We ran vdW-DF on tetragonal intermetallic Ti2W2IrCu3 (I4mm, No. 107) and found that its V/N is 15.1 A^3/atom.
As measured, unstrained MnO (Fm-3m) has a volume of 11.02 Å³/atom (diffraction). When rhombohedral MnO (manganese oxide) (R-3m, No. 166) ((0001)-plane biaxial strain: -0.5%) is calculated with PBEsol, the V/N is 10.4 A^3/atom.
We ran GFN1-xTB (tight binding) on tetragonal ordered Sn0.2Si0.3Ge0.5 (I-4m2, No. 119) and found that its V/N is 25.0 A^3/atom.
Experimentally, CSi (P3m1) has a volume of 10.33 Å³/atom (diffraction). We ran MEAM (force field) on rhombohedral CSi (R3m, No. 160) and found that its V/N is 9.9 A^3/atom.
When TiWTa2 (C2/c) is calculated with EAM (force field), the V/N is 17.3 A^3/atom.
When monoclinic ordered Zr0.8Ti0.2N (C2/m, No. 12) ((001)-plane biaxial strain: +3%) is calculated with PBE, the V/N is 12.2 A^3/atom.
When rhombohedral C7Mo2Si5 (R3m, No. 160) (at p = 2 GPa) is calculated with PBEsol, the V/N is 10.9 A^3/atom.
We ran PBE on orthorhombic intermetallic RhCuAl (Imma, No. 74) (at p = 12 GPa) and found that its V/N is 13.4 A^3/atom.
As measured, Ag (P63/mmc) has a volume of 17.81 Å³/atom (diffraction). We ran PBEsol on 2H-Ag and found that its V/N is 16.7 A^3/atom.
When rhombohedral ScGaAl2O6 (scandium gallium aluminum oxide) (R3, No. 146) ((10-10)-plane biaxial strain: +1.2%) is calculated with CHGNet 0.3.0 (machine-learned potential), the V/N is 10.0 A^3/atom.
When Hf2S3Te (P3m1) is calculated with rVV10, the V/N is 24.5 A^3/atom.
As measured, GaAs (F-43m) has a volume of 22.59 Å³/atom (diffraction). We ran GFN1-xTB (tight binding) on rock-salt GaAs (Fm-3m) and found that its V/N is 19.6 A^3/atom.